Calculated properties

Ti4In2CO in P-3m1 by PBEsol → elastic modulus C33 247.0 GPa, elastic modulus C44 94.06 GPa, Poisson's ratio νH in the Hill approximation 0.245, longitudinal sound speed in the polycrystalline material 6.301 km/s, isotropic aggregate VS 3.660 km/s, Debye temperature from elastic constants 497.6 K
S4Se6Sn4Zr in P3m1 by r2SCAN+D3(BJ) → volume per atom 24.9 Å^3/atom
orthorhombic-I ZrO2 in Pbca by evGW@r2SCAN → calculated direct gap Eg,dir 5.833 eV [measured: ZrO2 (monoclinic, P21/c): smallest direct gap 5.3 eV (electron energy loss spectroscopy)]
Co4NbNi in F-43m by r2SCAN+rVV10 → ΔHf -0.03 eV per atom
HfPt2Se5Te in P3m1 by rVV10 → elastic modulus C33 34.58 GPa, elastic modulus C44 16.48 GPa, Poisson's ratio νH in the Hill approximation 0.257
COTi2 in R3m by PET-OMAD-S (machine-learned potential) (remark: without LO-TO splitting) → top zone-centre optical mode 721 cm-1
Cs6H4IBr in C2/m by PET-OMat-S (machine-learned potential) → volume per atom 40.7 Å^3/atom
AlBGaInP4 in Pm, -3.6% strain along the [001] axis, no transverse cell relaxation by HSE06 → calculated direct gap Eg,dir 1.283 eV, strain energy 15.86 meV per atom, longitudinal stress in uniaxial tension (+) or compression (−) -7.478 GPa
CsHg2InSe4 in I222 by vdW-DF3-opt2 → ΔHf -0.54 eV per atom
NaLiS2 in P-6m2 by PBEsol → volume per atom 19.7 Å^3/atom
K2Li2Se4Ti in C222, same cell size and shape as K2Li2TiTe4 by r2SCAN → softest optical mode frequency at q = 0 (negative if unstable) -28.35 cm-1, ε∞ (isotropic average) 3.399, long-wavelength index of refraction (isotropic average) 1.843
HfMo2O8 in P-3m1, ε_biax = -3.6% in the (0001) plane by rVV10 → volume per atom 16.3 Å^3/atom
MnPt in Pm-3m by LDA (remark: not the ground state) → total magnetic moment per atom 2.15 μ_B/atom
B2CIr2La in I4/mmm by PBEsol → density of states N(E) averaged over approximately EF ± 0.2 eV 0.396 states/eV per atom, direction-averaged ωp 4.751 eV, free-carrier plasma energy in the ab plane 5.154 eV, c-axis Drude plasma frequency 3.820 eV, product of resistivity and electron mean free path, averaged over directions 12.74 10⁻¹⁶ Ω m², basal-plane ρλ 11.46 10⁻¹⁶ Ω m²
Li2S3SeTa2 in P3m1, uniaxial strain ∥ [1-100]: -1.5% by PBEsol → softest optical mode frequency at q = 0 (negative if unstable) 44.93 cm-1, ε∞ (isotropic average) 11.78, long-wavelength index of refraction (isotropic average) 3.432
CdLuOP in R-3m, same cell size and shape as LuZnPO by HSE12 → calculated band gap Eg 1.44 eV
Pd8STe in P-4, ε_biax = -2.4% in the (001) plane by r2SCAN → a-axis length 5.166 Å, c 5.946 Å, theoretical density 10.58 g/cm3, average distance from each atom to its closest neighbor 2.420 Å, d_min(S–first shell) 2.371 Å, distance from sulfur to the furthest atom in its first coordination sphere 2.452 Å
NaRbS2Zn in C2/c, shear strain of +5.4% between the [010] and [100] directions by RS-DDH+SOC → calculated band gap Eg 4.17 eV
CuMnSe2 in P-4m2 by HSE06 (remark: doubtful: it includes the strain energy of another functional's geometry) → ΔHf -0.49 eV per atom
BrCl3Cs2Sn in I4mm by PBEsol (remark: without LO-TO splitting) → top zone-centre optical mode 171 cm-1
InGaTeS2 in Cmc21 by r2SCAN+D3(BJ)+SOC (remark: doubtful) → harmonic average of the effective mass of holes over crystal directions 0.613 m0
Al3CoNiRu in P4mm, ε_biax = -2% in the (001) plane by HSE06 → volume per atom 11.8 Å^3/atom
Se2Sr3Te in P-3m1 by PBEsol → ΔHf -1.95 eV per atom
CuHfInNi in F-43m by BLYP → softest optical mode frequency at q = 0 (negative if unstable) 114.5 cm-1